Task: estimate the EAM (force field) result for CoCu3 in C2/m.
Answer: Hill-averaged shear modulus G_H 55.12 GPa, VRH-averaged elastic modulus E 144.9 GPa, polycrystalline Poisson's ratio ν (Hill average) 0.315, polycrystalline longitudinal elastic wave velocity v_l 4.788 km s⁻¹, shear sound speed (polycrystalline) 2.490 km s⁻¹ and θ_D^el 365.9 K

Q: What does PET-OMAD-S+D3(BJ) (machine-learned potential) give for Cu2 Ga2 S3 Se1 in C2, No. 5?
A: The Hill-averaged shear modulus G_H is 31.88 GPa and the VRH-averaged elastic modulus E is 85.18 GPa.

Q: What does DFT (PBEsol) give for rubidium cadmium fluoride in Pm-3m, No. 221 (lattice parameters set to RbMnF₃ values)?
A: The Hill-averaged shear modulus G_H is 31.55 GPa, the VRH-averaged elastic modulus E is 87.00 GPa, the single-crystal elastic constant C11 is 223.2 GPa, the single-crystal elastic constant C12 is 67.67 GPa, the single-crystal elastic constant C44 is 15.45 GPa and the maximum phonon frequency at Γ (simulation cell) is 626.6 1/cm.
Measurements on unstrained RbCdF3 (Pm-3m) find a C11 of 109.6 GPa, a C12 of 37.3 GPa and a C44 of 20.4 GPa. Measurements on unstrained RbCdF3 (perovskite (cubic), Pm-3m) find a shear modulus of 25.7 GPa (298 K, Hill average from single-crystal constants, ultrasonic pulse).

Task: estimate the SevenNet-l3i5+D3(BJ) (machine-learned potential) result for ScIn₂GaO₆ (scandium indium gallium oxide) in R3, No. 146.
Answer: Hill-averaged shear modulus G_H 67.18 GPa, VRH-averaged elastic modulus E 178.2 GPa, single-crystal elastic constant C11 288.4 GPa, single-crystal elastic constant C12 149.9 GPa, single-crystal elastic constant C13 114.6 GPa and single-crystal elastic constant C33 228.7 GPa

Task: estimate the DFT (r2SCAN) result for zirconia in P4₂/nmc, No. 137.
Answer: Hill-averaged shear modulus G_H 75.04 GPa, VRH-averaged elastic modulus E 199.3 GPa, single-crystal elastic constant C11 379.8 GPa, single-crystal elastic constant C12 228.5 GPa and single-crystal elastic constant C13 66.96 GPa
In the lab, it shows a Young's modulus of 205 GPa (298 K, partially stabilised with 3 mol% Y2O3). In the lab, ZrO2 (monoclinic, P21/c) shows a shear modulus of 97 GPa (polycrystal, extrapolated to zero porosity).

Q: What does SevenNet-0 (machine-learned potential) give for InLiO (indium lithium oxide) in P4/mmm, No. 123?
A: The Hill-averaged shear modulus G_H is 28.71 GPa, the VRH-averaged elastic modulus E is 74.51 GPa, the single-crystal elastic constant C11 is 127.4 GPa, the single-crystal elastic constant C12 is 33.14 GPa, the single-crystal elastic constant C13 is 1.80 GPa and the single-crystal elastic constant C33 is 233.5 GPa.

Task: estimate the DFT (PBEsol) result for ordered Al₀.₂Sc₀.₈N in I4/m, No. 87.
Answer: Hill-averaged shear modulus G_H 161.7 GPa, VRH-averaged elastic modulus E 388.9 GPa, single-crystal elastic constant C11 422.4 GPa, single-crystal elastic constant C12 119.7 GPa and single-crystal elastic constant C13 116.7 GPa

Task: estimate the SevenNet-0 (machine-learned potential) result for MgCo₇O₈ (magnesium cobalt oxide) in P3m1, No. 156 (remark: not the ground state).
Answer: Hill-averaged shear modulus G_H 24.30 GPa, VRH-averaged elastic modulus E 67.54 GPa, single-crystal elastic constant C11 139.4 GPa, single-crystal elastic constant C12 92.20 GPa, single-crystal elastic constant C13 80.57 GPa and single-crystal elastic constant C33 134.4 GPa

Q: What does PET-OMat-S (machine-learned potential) give for intermetallic IrRhAl₂ in P4/mmm, No. 123?
A: The Hill-averaged shear modulus G_H is 100.0 GPa, the VRH-averaged elastic modulus E is 258.6 GPa, the single-crystal elastic constant C11 is 317.1 GPa, the single-crystal elastic constant C12 is 153.9 GPa, the single-crystal elastic constant C13 is 155.3 GPa and the single-crystal elastic constant C33 is 307.4 GPa.

Task: estimate the SevenNet-0 (machine-learned potential) result for Na₂CoGaO₄ (sodium cobalt gallium oxide) in P-3m1, No. 164.
Answer: Hill-averaged shear modulus G_H 40.44 GPa, VRH-averaged elastic modulus E 105.0 GPa, single-crystal elastic constant C11 159.8 GPa, single-crystal elastic constant C12 83.44 GPa, single-crystal elastic constant C13 28.73 GPa and single-crystal elastic constant C33 184.1 GPa

Q: What does DFT (PBE) give for ordered Sc₀.₅In₀.₅N in P4/mmm, No. 123?
A: The Hill-averaged shear modulus G_H is 111.5 GPa, the VRH-averaged elastic modulus E is 276.5 GPa, the single-crystal elastic constant C11 is 354.4 GPa, the single-crystal elastic constant C12 is 67.25 GPa and the single-crystal elastic constant C13 is 120.1 GPa.

Task: estimate the CHGNet 0.3.0 (machine-learned potential) result for wurtzite aluminum arsenide in P6₃mc, No. 186 (lattice parameters set to GaAs values).
Answer: Hill-averaged shear modulus G_H 12.98 GPa, VRH-averaged elastic modulus E 36.21 GPa, single-crystal elastic constant C11 69.10 GPa, single-crystal elastic constant C12 56.47 GPa, single-crystal elastic constant C13 42.78 GPa and single-crystal elastic constant C33 98.58 GPa
In the lab, unstrained AlAs (F-43m) shows a shear modulus of 42.4 GPa and a Young's modulus of 116 GPa.

Q: What does DFT (PBEsol) give for Ba₂ZrSnO₆ (barium zirconium tin oxide) in P4/mmm, No. 123?
A: The Hill-averaged shear modulus G_H is 96.18 GPa, the VRH-averaged elastic modulus E is 240.1 GPa, the single-crystal elastic constant C11 is 286.8 GPa, the single-crystal elastic constant C12 is 107.4 GPa and the single-crystal elastic constant C13 is 85.20 GPa.

Q: What does GFN1-xTB (tight binding) give for C6 Si5 Zr1 in P31m, No. 157?
A: The Hill-averaged shear modulus G_H is 86.52 GPa, the VRH-averaged elastic modulus E is 224.7 GPa, the single-crystal elastic constant C11 is 310.6 GPa, the single-crystal elastic constant C12 is 137.9 GPa and the single-crystal elastic constant C13 is 103.8 GPa.

Q: What does MACE-MPA-0 (machine-learned potential) give for Pd₂RuPtGe₄ (palladium ruthenium platinum germanide) in Pm, No. 6?
A: The Hill-averaged shear modulus G_H is 47.33 GPa, the VRH-averaged elastic modulus E is 126.9 GPa, the polycrystalline Poisson's ratio ν (Hill average) is 0.341, the polycrystalline longitudinal elastic wave velocity v_l is 4.375 km s⁻¹, the shear sound speed (polycrystalline) is 2.150 km s⁻¹ and the θ_D^el is 284.0 K.

Task: estimate the GFN1-xTB (tight binding) result for Sn6S in P-31c.
Answer: Hill-averaged shear modulus G_H 40.39 GPa, VRH-averaged elastic modulus E 110.1 GPa, single-crystal elastic constant C11 210.9 GPa, single-crystal elastic constant C12 108.8 GPa, single-crystal elastic constant C13 87.79 GPa and single-crystal elastic constant C33 219.0 GPa